{"formula": "NbRuAl2", "sg": "I-4m2", "xc": "PET-OMAD-S (machine-learned potential)", "Hill-averaged shear modulus GH [GPa]": 54.90, "E_Hill [GPa]": 148.5, "single-crystal elastic constant C11 [GPa]": 233.6, "single-crystal elastic constant C12 [GPa]": 124.2, "single-crystal elastic constant C13 [GPa]": 139.0, "single-crystal elastic constant C33 [GPa]": 235.5}
{"formula": "FeCo", "sg": "Pm-3m", "xc": "DFT-PBEsol", "average volume per atom [Å^3/atom]": 10.9, "expt.": "volume 11.66 Å³/atom (diffraction)"}
{"formula": "(11-20) CaCd2P2 surface", "sg": "P-3m1", "case": "6.4-Å-thick slab", "xc": "DFT-PBE", "electron affinity χ [eV]": 3.98}
{"formula": "ScTaPb2Ge2", "sg": "C2", "xc": "DFT-PBE", "average volume per atom [Å^3/atom]": 21.2}
{"formula": "VPt3", "sg": "Pm-3m", "xc": "DFT-PBEsol", "electronic density of states near the Fermi level (within about 0.4 eV) [states/eV per atom]": 1.060, "spin polarization ratio near the Fermi energy [%]": 67.88, "largest atomic spin magnetic moment [μ_B]": 1.428, "expt.": "VPt3 (phase not stated): ordered moment 1 μB (for V, 1.7 K, atomically ordered)"}
{"formula": "monoclinic GaTe", "sg": "C2/m", "case": "isolated sheet, number of layers: 1", "xc": "DFT (LDA)", "electron affinity χ [eV]": 3.61}
{"formula": "Ge5SnN8", "sg": "Pm", "case": "neutral missing N atom (site 5 of 8), calculated in a cell of 28 atoms", "xc": "DFT-PBE", "remark": "doubtful: the moment doesn't fit the electron count, so bands are partly filled on this k-mesh", "net spin magnetization integrated over the cell [μ_B]": 0.556, "largest atomic spin magnetic moment [μ_B]": 0.040}
{"formula": "(11-20) CaBe2As2 surface", "sg": "P-3m1", "case": "9.5-Å-thick slab", "xc": "optB86b-vdW", "remark": "doubtful: it includes the strain energy of another functional's geometry", "surface formation energy [J/m²]": 0.88}
{"formula": "(100) Si3CGe2 surface", "sg": "I-4m2", "case": "3.6-Å-thick slab", "xc": "DFT (LDA)", "remark": "doubtful: the gap is so narrow that the bands may be crossed or inverted", "theoretical minimum direct band gap [eV]": 0.140}
{"formula": "Li2IrReO6", "sg": "R-3", "case": "Zn substituting for Li, 12.5% Zn", "xc": "DFT-PBE", "lattice constant a [Å]": 5.155, "lattice parameter c [Å]": 13.36, "doped-site bond distance d_avg, averaged over the 3 nearest neighbours [Å]": 1.919, "volume change per atom [%]": 1.064}
{"formula": "TiWCP", "sg": "R3m", "xc": "PET-OMat-S (machine-learned potential)", "average volume per atom [Å^3/atom]": 12.9}
{"formula": "(100) orthorhombic RhGe surface", "case": "11.3-Å-thick slab", "xc": "optB88-vdW", "remark": "doubtful: it includes the strain energy of another functional's geometry", "surface formation energy [J/m²]": 2.04}
{"formula": "(11-20) ScInN2 surface", "sg": "R-3m", "case": "8.1-Å-thick slab", "xc": "DFT-PBEsol", "electron affinity χ [eV]": 3.96}
{"formula": "Hf2ZrCN2", "sg": "Imm2", "case": "neutral missing Hf atom (site 2 of 2), -1% biaxial epitaxial strain on (001) (ordered-phase indexing), 30-atom simulation cell", "xc": "vdW-DF-cx", "electronic density of states near the Fermi level (within about 0.4 eV) [states/eV per atom]": 0.205}
{"formula": "Pt2STe2Se", "sg": "P3m1", "case": "P replacing S, 1 out of 4", "xc": "PBE+D3(BJ)", "electronic density of states near the Fermi level (within about 0.4 eV) [states/eV per atom]": 0.272}
{"formula": "Ti", "sg": "P6/mmm", "case": "(10-10) surface, 16.7 Å film", "xc": "DFT-r2SCAN", "surface formation energy [J/m²]": 2.31, "expt.": "Ti (phase not stated): mean surface energy 1.69 J/m² (at the melting point)"}
{"formula": "(110) fcc Al surface", "case": "8.5-Å-thick slab", "xc": "WC", "surface formation energy [J/m²]": 1.15, "expt.": "Al (fcc, Fm-3m): mean surface energy 1.085 J/m² (polycrystal)"}
{"formula": "InAlPAs", "sg": "R3m", "case": "neutral Al self-interstitial, calculated in a cell of 28 atoms", "xc": "DFT-PBE", "greatest distance moved by any host atom [Å]": 0.519}
{"formula": "(11-20) CsCd4P3 surface", "sg": "R-3m", "case": "6.5-Å-thick slab", "xc": "r2SCAN+D3(BJ)-ATM", "ionisation energy [eV]": 4.19}
{"formula": "rutile SnO2", "sg": "P42/mnm", "xc": "HSE06@PBE", "theoretical minimum direct band gap [eV]": 2.752, "expt.": "band gap 3.7 eV (rutile, 0 K)"}
{"formula": "GaAl5P3As3", "sg": "P3m1", "case": "neutral As on the P site (site 3 of 3), calculated in a cell of 48 atoms", "xc": "DFT-r2SCAN", "theoretical widest band gap in the vicinity of the Fermi level [eV]": 1.643, "theoretical E_gap (HOMO-LUMO) [eV]": 1.643}
{"formula": "WMoSe4", "sg": "P-6m2", "case": "neutral Se self-interstitial, 24-atom cell, μi = μi(pure element)", "xc": "DFT (LDA)", "remark": "doubtful: it includes the strain energy of another functional's geometry", "defect formation enthalpy ΔHf [eV]": 2.91}
{"formula": "Ge4SSe3", "sg": "Pm", "case": "neutral Ge-on-S antisite, 32-atom cell", "xc": "rVV10", "average displacement of first-nearest-neighbor atoms away from the defect site [Å]": 0.163, "greatest distance moved by any host atom [Å]": 0.269}
{"formula": "SnBiSbTe4", "sg": "R3m", "case": "isolated sheet, number of layers: 1", "xc": "SevenNet-l3i5 (machine-learned potential)", "remark": "doubtful: it includes the strain energy of another functional's geometry", "formation enthalpy [eV per atom]": -0.22}
{"formula": "HfTh3Pd12", "sg": "P-3m1", "xc": "DFT-r2SCAN", "lattice constant a [Å]": 5.816, "lattice parameter c [Å]": 9.716}
{"formula": "HfZr2CN2", "sg": "Imm2", "xc": "DFT-PBEsol", "average volume per atom [Å^3/atom]": 12.0}
{"formula": "(110) zincblende AlAs surface", "sg": "F-43m", "case": "10.0-Å-thick slab", "xc": "DFT-HSE06", "electron affinity χ [eV]": 4.30, "expt.": "AlAs (zincblende, F-43m): electron affinity 3.5 eV (298 K)"}
{"formula": "ScAg2", "case": "(001) film, about 14 Å thick, with Zn for the outermost Ag", "xc": "DFT-PBEsol", "electronic density of states near the Fermi level (within about 0.2 eV) [states/eV per atom]": 0.752}
{"formula": "MoS2", "case": "neutral S-on-Mo antisite in a sheet, 36-atom cell", "xc": "DFT-PBEsol", "electron affinity χ [eV]": 5.10}
{"formula": "Ti6GaBSb", "sg": "P-6", "xc": "DFT-PBE", "electronic density of states near the Fermi level (within about 0.4 eV) [states/eV per atom]": 0.780}
{"formula": "Si2N2O", "sg": "Cmc21", "case": "Ga substituting for Si, 25% Ga", "xc": "DFT-PBEsol", "lattice constant a [Å]": 9.147, "unit-cell parameter b [Å]": 5.591, "lattice parameter c [Å]": 5.002, "doped-site bond distance d_avg, averaged over the 4 nearest neighbours [Å]": 1.879, "volume change per atom [%]": 6.576}
{"formula": "ZrSiC2", "sg": "R3m", "case": "neutral missing Si atom, 28-atom cell, μi = μi(pure element)", "xc": "DFT (LDA)", "remark": "doubtful: it includes the strain energy of another functional's geometry", "defect formation enthalpy ΔHf [eV]": 6.97}